Simulation summary

When monoclinic Ba$_4$Cu$_2$Au (C2/m) is calculated with r²SCAN, the ρ is 5.316 g cm⁻³, the nearest-neighbor distance averaged over all atoms is 2.953 angstrom, the lattice parameter a is 15.39 angstrom, the b is 4.967 angstrom, the cell parameter along the c axis is 8.233 angstrom and the cell angle beta (conventional cell) is 119.9 degrees.
We ran PET-OMAD-S (machine-learned potential) on a neutral Ta-on-Ti antisite in TiTaMo4 (Cmmm) (36-atom cell, from the pure elements) and found that its ΔE$_f$ is 0.1 eV.
We ran rigid-ion Morse (force field) on orthorhombic Mg$_2$CrFeAl$_2$O$_8$ (Imm2) (remark: not the ground state) and found that its V/N is 10 A^3/atom.
We ran PET-OMAD-S (machine-learned potential) on monoclinic Nb$_2$Te$_3$ (P2$_1$/m) and found that its enthalpy of formation is -0.5 eV/atom.
We ran HSE06 on In3AlN2P2 (Amm2) and found that its computed HOMO-LUMO gap is 0.024 eV.
We ran HSE06 on trigonal Ba$_2$Ag$_6$In (P$\bar{3}$m1) (remark: doubtful) and found that its elastic stiffness c33 is 57.99 GPa.
We ran AM05 on O on the N site (site 8 of 8) in monoclinic ordered In$_{0.5}$Ga$_{0.5}$N (Cm) (1 in 16) and found that its computed largest spacing between adjacent energy levels near the Fermi level is 0.241 eV and its computed HOMO-LUMO gap is 0.000 eV. Measurements on In0.5Ga0.5N (alloy, wurtzite, P63mc) find a band gap of 1.75 eV (film, 295 K, optical absorption).
When the (100) surface of HfCuGe2 (P4/nmm) (5.6 Å film) is calculated with LDA (remark: doubtful: it includes the strain energy of another functional's geometry), the specific surface energy is 2.0 J/m^2.
We ran HSE06 on a neutral Hf monovacancy in hexagonal HfNi$_3$Ge$_2$ (P6$_3$/mmc) (36-atom cell) and found that its N(E) within ~0.4 eV of E$_F$ is 0.434 states/eV per atom.
When the (100) tetragonal Mg$_6$CuZn surface (I4/mmm) (4.4 Å film) is calculated with PET-MAD-S 1.6 (machine-learned potential), the specific surface energy is 0.8 J/m^2.
When the (110) tetragonal InBN$_2$ surface (I$\bar{4}$2d) (6.3 Å film) is calculated with HSEsol (remark: doubtful: it includes the strain energy of another functional's geometry), the specific surface energy is 1.4 J/m^2.
When the (11$\bar{2}$0) trigonal ordered Hf$_{0.5}$Zr$_{0.5}$As$_{0.5}$P$_{0.5}$ surface (P$\bar{3}$m1) (3.7 Å film) is calculated with MACE-MPA-0 (machine-learned potential) (remark: doubtful), the specific surface energy is 1.2 J/m^2.
When Hf on the Zr site (6-fold site) in trigonal Zr$_3$W$_3$Al$_2$C$_4$ (P$\bar{3}$m1) (1 in 12) is calculated with r2SCAN+SOC, the N(E) within ~0.4 eV of E$_F$ is 0.351 states/eV per atom.
We ran HSE06 on the (101) tetragonal NbPt$_3$Al$_2$ surface (P4/mmm) (13.7 Å film) and found that its computed band gap E$_g$ is 0.0 eV.
We ran PET-OMAD-S (machine-learned potential) on a neutral Sr monovacancy (14-fold site) in hexagonal Sr$_5$Al$_6$ (P$\bar{6}$m2) (33-atom cell, Al-rich) and found that its ΔE$_f$ is 1.2 eV.
When the (100) monoclinic Sc$_2$Mn$_2$Ga$_2$C surface (C2/m) (4.3 Å film) is calculated with PBEsol, the net spin moment is 1.0 μ_B/atom.
We ran PBEsol on Pb on the As site (5-fold site) in orthorhombic ordered BaAg$_2$Sb$_{0.5}$As$_{1.5}$ (C222) (1 in 9) and found that its N(E) within ~0.4 eV of E$_F$ is 0.347 states/eV per atom.
We ran PBEsol on the (110) monoclinic Sr$_2$In$_3$Bi$_2$ surface (C2/m) (9.5 Å film) and found that its work function Φ is 3.3 eV.
When neutral Ge on the S site (site 7 of 9) in triclinic ordered Sn$_{0.8}$Ge$_{0.2}$S$_{0.9}$Se$_{0.1}$ (P1) (40-atom cell) is calculated with PBEsol, the computed HOMO-LUMO gap is 0.000 eV.
We ran r²SCAN on Gd on the Mo site in hexagonal MgMoN$_2$ (P6$_3$/mmc) (1 in 8) (remark: doubtful) and found that its total spin magnetic moment of the cell is 4.872 μB and its maximum local spin moment is 6.603 μB.
When a neutral Pt self-interstitial in tetragonal La$_2$Pt$_3$NiAl$_4$ (P$\bar{4}$m2) (30-atom cell, from the pure elements) is calculated with SCAN+rVV10 (remark: doubtful: it includes the strain energy of another functional's geometry), the ΔE$_f$ is -1.2 eV.
We ran r²SCAN on cubic KRbReBr$_6$ (F$\bar{4}$3m) (remark: not the ground state) and found that its V/N is 32 A^3/atom.
We ran HSE06 on the (110) tetragonal PdAuSn surface (I4mm) (7.5 Å film) and found that its computed band gap E$_g$ is 0.0 eV.
We ran HSE06 on tetragonal Nb$_2$IrSi$_2$ (P4/mbm) and found that its N(E) within ~0.2 eV of E$_F$ is 0.653 states/eV per atom.
When Re on the Mn site in tetragonal NbMnRu$_2$ (P4/mmm) (1 in 8) is calculated with r²SCAN, the N(E) within ~0.4 eV of E$_F$ is 0.543 states/eV per atom, the spin polarisation in the vicinity of the Fermi level is 28.25 %, the total spin magnetic moment of the cell is 28.94 μB and the maximum local spin moment is 3.698 μB.
We ran r²SCAN on a (100)-oriented Cd3 S1 Se1 Te1 surface (Imm2, #44) (4.4 Å thick) and found that its ionization energy is 5.6 eV.
We ran HSE06 on the (100) perovskite YRuO$_3$ surface (8.7 Å film) (remark: doubtful: it includes the strain energy of another functional's geometry) and found that its specific surface energy is 1.6 J/m^2.
When the (110) cubic TiWMoAl surface (F$\bar{4}$3m) (8.8 Å film) is calculated with HSE06, the work function Φ is 4.7 eV.
When Mg on the Zn site in tetragonal TiAu$_3$Zn$_2$ (P4/mmm) (1 in 8) is calculated with PBEsol+DMFT, the maximum long-time d-shell magnetic moment in the paramagnetic phase is 0.599 μB and the maximum instantaneous local moment of a d shell is 1.749 μB.
When Ga substituting for Ti in Ba2ZrTiO6 (Fm-3m) (1 in 4) is calculated with r2SCAN+D3(BJ)-ATM, the computed largest spacing between adjacent energy levels near the Fermi level is 2.850 eV and the computed HOMO-LUMO gap is 0.000 eV. In experiments on undoped Ba2ZrTiO6 (alloy, Pm-3m), the band gap is 3.3 eV (diffuse reflectance).
When the (110) tetragonal Zr$_4$RuRh surface (P4/mmm) (4.6 Å film) is calculated with PBEsol, the work function Φ is 3.9 eV.
When Ag7Cu3 (P4mm) is calculated with EAM (force field), the elastic stiffness c44 is 51.99 GPa, the ν$_H$ is 0.370, the longitudinal wave velocity of the polycrystalline aggregate is 3.930 km s⁻¹, the S-wave velocity of the polycrystalline material is 1.785 km s⁻¹ and the Debye temperature derived from elastic moduli is 239.0 K.